Crystal; Symmetry; Case; Functional; Remark; Computed band gap [eV]; experiment
trigonal AuScSe2 (gold scandium selenide); P3m1; -; DD-RSH-CAM; -; 1.68; -
triclinic C12H24N2S2; P-1; 1.5 GPa; rVV10; -; 1.76; -
orthorhombic Rb2Ag2ZrSe4 (rubidium silver zirconium selenide); C222; 4 GPa; WC; -; 1.56; -
trigonal TiMoTaSe6 (titanium molybdenum tantalum selenide); P3m1; -; HISS; -; 0.00; -
Ag2GeS3; Cc; -; r²SCAN; -; 0.65; Ag2GeS3 (Cmc21): band gap 1.98 eV (optical absorption edge)
orthorhombic monogermane; P212121; -; mTASK; -; 10.14; -
tetragonal Sc-Pt-Au compound Sc3PtAu2; P4/mmm; -; HSE; -; 0.00; -
alpha-bismuth sesquioxide; P21/c; under uniaxial strain of +2% in the [100] direction, other dimensions fixed; evGW0@r2SCAN; -; 3.20; unstrained Bi2O3 (P21/c): band gap 2.8 eV (approximate)
rhombohedral CdHgSSe; R3m; -; GGA-PBEsol; -; 0.00; -
monoclinic Sr2NiPdS4 (strontium nickel palladium sulfide); C2/m; -; HSE; -; 1.62; -
monoclinic AgAlPbS4 (silver aluminum lead sulfide); C2; -; HSEsol; -; 1.01; -
orthorhombic C14H8ClNO2; P212121; 3 GPa; LDA; -; 1.59; -
tetragonal Ca7Bi3O2 (calcium bismuth oxide); I4/mmm; +2.4% biaxial strain parallel to (001); HSEsol; -; 0.00; -
tetragonal BaZrSn2O6 (barium zirconium tin oxide); P4mm; -; HSE; -; 3.83; -
cubic Rb2CoF6 (rubidium cobalt fluoride); Fm-3m; -2.4% strain applied along the [001] axis; HSE; -; 2.53; -
orthorhombic Ta-Cr compound Ta11Cr; Cmmm; -; SOGGA; -; 0.00; -
trigonal CV2; P-3m1; +2.4% strain applied along the [0001] axis; HSE; -; 0.00; unstrained VC0.5 (alloy, orthorhombic, Pbcn): band gap 0 eV (a metal, no gap)
orthorhombic Al4B3P7; Imm2; -; HSE; -; 1.47; -
palladosilicide (dipalladium silicide); -; +2% biaxial strain parallel to (10-10); HISS; -; 0.00; unstrained Pd2Si (P-62m): band gap 0 eV (a metal, no gap)
hexagonal Zr-Pd-Ni-Al compound Zr3Pd2NiAl3; P-62m; -; HSE; -; 0.00; -
CsY2TlTe4; P-6m2; -; DSH; -; 1.93; -
tetragonal Ti5TaSb2 (titanium tantalum antimonide); P-4m2; +2% strain applied along the [001] axis; HSE; -; 0.00; -
rhombohedral Ga3Al4P6As; R3m; +3.6% biaxial strain parallel to (0001); evGW0@PBEsol; -; 1.75; -
C3H6N8O6; P-1; at 1 GPa; PBEsol+D3(BJ); -; 1.87; -
MgPbSn2Te4; Imma; Imma order with 46% unlike pairs; LDA; -; 0.00; -
monoclinic Sn3Si2GeN8; Cm; 2.5 GPa; LDA; -; 1.47; -
orthorhombic W3BC3; Imm2; -; HSE; -; 0.00; -
HgMgSeTe; R3m; -; PBEsol0; -; 1.27; -
monoclinic Y-Co-Ir-Pd compound Y2CoIr2Pd; C2/m; -; HSE; not the ground state; 0.00; -
Y6WO12; R-3; -; r²SCAN; -; 3.44; -
brannerite-type zinc metavanadate; -; -; mBJ; -; 2.66; band gap 2.09 eV (powder, diffuse reflectance)
hexagonal Hf4GaC3 (hafnium gallium carbide); P63/mmc; -; r²SCAN; -; 0.00; -